tetragonal La-Mn-Cu compound LaMnCu2 (space group P4/mmm) | GGA-PBEsol (remark: not the ground state) | net magnetization 0.98 μB per atom
orthorhombic MgZnSiO4 (space group Imma) | r²SCAN | unit-cell parameter a 5.694 Å | b lattice parameter 5.774 Å | unit-cell edge length c 8.100 Å | crystallographic density D_x 4.533 g/cc | average nearest-neighbor distance ⟨d_NN⟩ 1.781 Å | minimum first-shell distance around Mg 2.069 Å
CaCu5-type LaNi5 | GGA-PBEsol | crystallographic density D_x 8.762 g/cc | average nearest-neighbor distance ⟨d_NN⟩ 2.489 Å | unit-cell parameter a 4.914 Å | unit-cell edge length c 3.918 Å | mean radius of the first coordination shell around the nickel site 2.432 Å; vs experimental value: density = 8.3 g/cm³ (298 K, as-cast), a = 5.008, c = 3.983 Å (diffraction)
monoclinic tantalum titanium oxide (TaTiO4) (space group P21/c) | GGA-PBE | D(E) averaged from about 0.4 eV below to about 0.4 eV above E_F 0.489 states/eV per atom | spin polarization near the Fermi level 74.97 % | largest local magnetic moment (spin contribution) 0.729 μB
rhombohedral Al2SbBi (space group R3m) | GGA-PBEsol | calculated energy band gap 0.48 eV
LaNbSe4 (space group I41/a), -3% biaxial strain in the (001) plane, other dimensions held | PET-MAD-S 1.6 (machine-learned potential) | E(ε) − E(0) 21.46 meV atom⁻¹ | average in-plane stress (σ_xx + σ_yy)/2 (tensile > 0) -4.298 GPa
tetragonal lead iron tantalum oxide (Pb2FeTaO6) (space group P4/mmm), biaxially strained by -2% in the (100) plane | GGA-PBE | D(E) averaged from about 0.2 eV below to about 0.2 eV above E_F 0.295 states/eV per atom | spin polarization near the Fermi level -47.59 % | largest local magnetic moment (spin contribution) 3.385 μB | E(ε) − E(0) 9.888 meV atom⁻¹ | average in-plane stress (σ_xx + σ_yy)/2 (tensile > 0) -5.854 GPa; vs experimental value: unstrained Pb2FeTaO6 (alloy, R3m): ordered moment = 3.08 μB (for Fe, 10 K, neutron powder diffraction)
orthorhombic ordered Ba0.5Ca0.5TiO3 (space group Amm2) | SevenNet-l3i5 (machine-learned potential) | V/N 13.3 Å3/atom
orthorhombic titanium silicide (TiSi) (space group Cmmm), biaxially strained by +4.5% in the (010) plane | PET-OMat-S (machine-learned potential) (remark: without LO-TO splitting) | ω_max(Γ) 326 cm^-1
tetragonal calcium osmium sulfide (CaOsS3) (space group I4/mcm) | MACE-MPA-0 (machine-learned potential) | formation energy from the elements -0.71 eV atom⁻¹
triclinic ordered Ta0.5Nb0.5P (space group P1), Cm ordering | GGA-PBEsol | crystallographic density D_x 8.989 g/cc | average nearest-neighbor distance ⟨d_NN⟩ 2.514 Å
orthorhombic TaNb2CN2 (space group Immm) | MACE-MPA-0 (machine-learned potential) | V/N 11.1 Å3/atom
monoclinic HfGeSiO6 (space group P2) | HSE | calculated energy band gap 5.97 eV
hexagonal iron gallium arsenide (Fe6GaAs) (space group P-6m2), spin polarization neglected | GGA-PBEsol | calculated energy band gap 0.00 eV
tetragonal yttrium rhenium oxide (Y2ReO5) (space group P4/n) | GGA-PBE | conduction-band effective mass 0.90 m₀
LiZnN (space group F-43m) | MACE-MPA-0 (machine-learned potential) | polycrystalline longitudinal sound velocity 6.858 km s⁻¹ | shear sound speed (polycrystalline) 4.077 km s⁻¹ | Debye temperature from elastic constants 627.1 K
cubic Ti-Cr-Pt compound Ti2CrPt (space group Fm-3m), using the Ti2MoPt cell parameters | GGA-PBEsol | bulk modulus B_0 159 GPa
monoclinic cadmium zinc telluride (CdZn2Te3) (space group Cm), ordering with Cm symmetry, 50% of pairs unlike | Stillinger-Weber (force field) | V/N 30.1 Å3/atom
palladinite (PdO) | r²SCAN | lowest ω_opt(Γ) (< 0 if imaginary) 156.6 cm^-1
orthorhombic SnSi2Ge3 (space group Imm2) | optB88-vdW (remark: without LO-TO splitting) | ω_max(Γ) 381 cm^-1
cubic RbGeI3, 2 GPa | GW (G₀W₀@PBE) | calculated lowest direct bandgap 0.739 eV
Ga5P4As (space group R3m), at 2 GPa | GGA-PBEsol | V/N 20.2 Å3/atom
tetragonal Fe-Co-Pd compound Fe2CoPd (space group P4/mmm), uniaxial strain ε = +1.6% along [100] | AM05 | D(E) averaged from about 0.2 eV below to about 0.2 eV above E_F 0.746 states/eV per atom | avg. Fermi velocity v_F 3.248 10⁵ m/s | spin polarization near the Fermi level -60.59 % | largest local magnetic moment (spin contribution) 2.851 μB
rhombohedral bismuth scandium oxide (BiScO3) (space group R3m) | SCAN (remark: doubtful: it includes the strain energy of another functional's geometry) | relative energy vs. the P4mm polymorph -72.15 meV atom⁻¹